crystal; symmetry; system; functional; V/N [Å³/atom]; lab value
Ag2ZnCl4; I-42m; -; PET-OMat-S (machine-learned potential); 29; -
hexagonal PdPt; P63/mmc; -; r2SCAN; 15; -
tetragonal ZnPbMg2Se4; I-42m; -; PET-MAD-S 1.6+D3(BJ) (machine-learned potential); 28; -
monoclinic BiAu3Se4; C2/m; -; AM05; 23; -
Li2MgZnH6; R3; at 6 GPa; rev-vdW-DF2; 8; -
monoclinic Sn2PbZnS2Se2; P2/m; -; HISS; 25; -
tetragonal ZnAu3; P4/mmm; -; PBEsol; 16; ZnAu3 (Cmce): volume = 16.26 Å³/atom (diffraction)
monoclinic SnPd5; C2/m; (010) in-plane biaxial strain of -3%; r2SCAN; 15; -
monoclinic GaZnAgSe3; Cm; -; HSE06; 24; -
trigonal Ga2Au2CaSr; P-3m1; ε_[1-100] = -1.5%, uniaxial; SevenNet-0 (machine-learned potential); 24; -
tetragonal Cu2ScYO2Te2; P4mm; -; PBEsol; 17; -
B11 AuTi; P4/nmm; -; HISS; 17; AuTi (Pm-3m): volume = 17.23 Å³/atom (diffraction)
orthorhombic CSi3; Fmm2; -; PBEsol; 15; -
Rb2PbO3; Cmc21; -; optPBE-vdW; 21; volume = 20.34 Å³/atom (diffraction)
orthorhombic Sc3SiTe2; Immm; -; HSE06; 24; -
InB3AsSb3; P3m1; -; vdW-DF-C09; 21; -